DFT results

Compound	Symmetry	lab value	Method	Bulk modulus B_0 [GPa]
In6P3Sb2As	Cm	-	SevenNet-0 (machine-learned potential)	41
rhombohedral scandium orthoaluminate (ScAlO3)	R3c	ScAlO3 (Pnma): bulk modulus 218 GPa (isothermal equation of state from diffraction to 5.2 GPa)	rigid-ion Morse (force field)	211
Al2PAs	Cm	-	GFN1-xTB (tight binding)	69
rhombohedral Co3PdGeSi3	R3	-	PET-OMat-S (machine-learned potential)	181
orthorhombic ordered TiNiSi0.5Ge0.5	Pmn21	-	SevenNet-l3i5 (machine-learned potential)	162
trigonal MgCd2Zn3O6	P31m	-	r2SCAN+D4	130
orthorhombic K2PdAs2	Cmcm	-	r²SCAN	23
rhombohedral ordered InP0.8Sb0.2	R3m	-	PET-OMAD-S+D3(BJ) (machine-learned potential)	63